DFT results

Q: What does the Boltzmann equation for a metal (on r²SCAN's electron-phonon coupling, with PBEsol's spin-orbit correction) give for TaMo₄ (I4/mmm, #139)?
A: The r2SCAN electron mean free path at room temperature, including any spin-orbit correction is 21.4 nm, the electron-phonon resistivity ρ_e-ph at room temperature is 5.48 μΩ cm, the r2SCAN resistivity of a square wire of width 8 nm at room temperature, including any spin-orbit correction is 18.4 μΩ cm, the r2SCAN Drude scattering time τ of electrons at room temperature, including any SOC correction is 22.7 fs, the maximum-to-minimum directional resistivity ratio from r2SCAN with any spin-orbit coupling correction is 1.36 and the electrical resistivity due to phonon scattering at room temperature in the direction of highest conductivity (r²SCAN plus any spin-orbit coupling correction) is 4.99 μΩ cm.

Task: estimate the r²SCAN+rVV10 result for KGe₃As₃ (Pnma, #62) (temperature: 30).
Answer: κ_ph ∥ c (30 K, BTE, r2SCAN) 6.77 W/(m·K)

Q: What does DFT-r2SCAN give for NbSi (Cmcm, #63)?
A: The enthalpy of formation is -0.61 eV per atom.

Measurements on ZnSnP2 (I-42d) find a thermal conductivity of 4.2 W/(m K) (polycrystal, 300 K, flash thermal diffusivity).
Task: estimate the DFT-PBEsol result for chalcopyrite ZnSnP₂ (I4̄2d, #122) (temperature: 300).
Answer: lattice thermal conductivity along the most conductive direction at room temperature from the Boltzmann transport equation with PBEsol 40.04 W/(m·K), average lattice thermal conductivity of the isotopically pure crystal at room temperature (BTE, PBEsol) 44.94 W/(m·K), PBEsol-BTE ratio of four-phonon to total scattering for heat-transporting modes at room temperature 19.8 %, thermal-conductivity-weighted median phonon mean free path Λ_50 at room temperature (Boltzmann transport, PBEsol) 489.4 nm, κ_lat (a axis, 300 K, PBEsol BTE) 38.57 W/(m·K) and κ_L along b at room temperature (BTE, PBEsol) 38.57 W/(m·K)

Task: estimate the Boltzmann equation in r²SCAN, with Ca's mass set to 137.3 result for PbSb2O6-type CaSb₂O₆ (P3̄1m, #162) (temperature: 300, mass of: Ca, mass: 137.3).
Answer: relative coherence contribution to the lattice thermal conductivity at room temperature (BTE, r2SCAN, one element's mass changed) 1.91 %, Γ_4ph/Γ_total of heat-carrying phonons at room temperature (r2SCAN, BTE, mass of one element changed) 8.7 %, Λ_50 at room temperature (phonon BTE, r2SCAN, mass of one element changed) 37.7 nm, r2SCAN phonon thermal conductivity in the a direction at room temperature from Boltzmann transport theory with one element's mass artificially altered 12.62 W/(m·K), r2SCAN lattice thermal conductivity κ_lat in the b direction at room temperature from the Boltzmann transport equation with one element's mass altered 12.62 W/(m·K) and κ_L along c at room temperature (r2SCAN BTE, mass of one atomic species changed) 5.97 W/(m·K)

Task: estimate the perturbation theory (r²SCAN) result for YCu₂ScTe₄ (P2/m, #10).
Answer: optical dielectric constant (AMSET input) 11.6

Measurements on AgGaSe2 (I-42d) find a thermal conductivity of 1.1 W/(m K) (single crystal, in the basal plane) and a thermal conductivity of 1 W/(m K) (single crystal, along c).
Q: What does DFT-r2SCAN give for chalcopyrite AgGaSe₂?
A: The κ_ph,a (300 K, r2SCAN BTE) is 0.85 W/(m·K), the b-axis κ_l at room temperature obtained by solving the BTE with the r²SCAN functional is 0.85 W/(m·K), the κ_ph ∥ c (300 K, BTE, r2SCAN) is 0.75 W/(m·K), the phonon MFP at 50% of cumulative κ_L at room temperature from the Boltzmann transport equation with r2SCAN is 7.9 nm, the average LTC at room temperature excluding isotope scattering, from r2SCAN Boltzmann transport calculations is 0.82 W/(m·K) and the 4-phonon to total scattering rate ratio for heat-carrying modes (phonon BTE, r2SCAN, 300 K) is 35.5 %.

Q: What does DFT-r2SCAN give for UNiZn (P-62m)?
A: The maximum on-site magnetic moment is 1.95 Bohr magnetons, the volume magnetization μ_0M is 0.00 T, the abs(P(E_F)) is 0.00 % and the min(E_non-FM) − E_FM is -11 meV per magnetic atom.

Q: What does r²SCAN+rVV10 give for Ge₂MoO₅ (P2₁/c, #14)?
A: The rigidity modulus is 12 GPa and the Young's modulus (Y) is 30 GPa.

Task: estimate the DFT-PBEsol result for CsCu₄Se₃ (P4/mmm, #123).
Answer: average volume per atom 20.2 Å3/atom

Task: estimate the DFT-HSE06 result for corundum-type Mg₄Ta₂O₉.
Answer: computed band-gap energy 5.97 eV

Q: What does DFT-r2SCAN give for the (131) surface of V2Mn3Ga (Cmmm)?
A: The electron work function is 4.57 eV.

Task: estimate the DFT-r2SCAN result for the (132) LiMg₃Ga₃ surface (Cmcm, #63).
Answer: surface formation energy 0.72 J m-2

Q: What does DFT-r2SCAN give for HgGa₄Sb₄Te (R3m, #160)?
A: The r2SCAN electron-phonon coupling constant λ at a doping of 0.05 holes per atom is 0.211, the r2SCAN ω_ln for hole doping of 0.05 per atom is 10.6 meV, the superconducting critical temperature T_c at a hole doping of 0.05 per atom (anisotropic theory, r2SCAN) is 0.0 K and the superconducting T_c at 0.05 holes/atom (r2SCAN) is 0.0 K.

Q: What does DFT-r2SCAN give for Ba₂N (R3̄m, #166)?
A: The ρ_ph(300 K) along the most conductive axis is 48.68 μΩ cm.

Q: What does Boltzmann equation in r²SCAN+D4 give for Ga₂AlTe₃ (C2/m, #12)?
A: The proportion of κ_L due to wave-like phonon tunnelling at room temperature (Boltzmann equation, r2SCAN) is 1.00 %, the average lattice thermal conductivity at room temperature from the Boltzmann transport equation with r2SCAN is 5.72 W/(m·K), the r2SCAN+vdW average phonon linewidth-to-frequency ratio at room temperature is 0.8 %, the minimum over directions of the lattice thermal conductivity κ_l at room temperature from r2SCAN Boltzmann transport is 0.84 W/(m·K) and the κ_L,max/κ_L,min (r2SCAN+vdW, 300 K) is 13.6.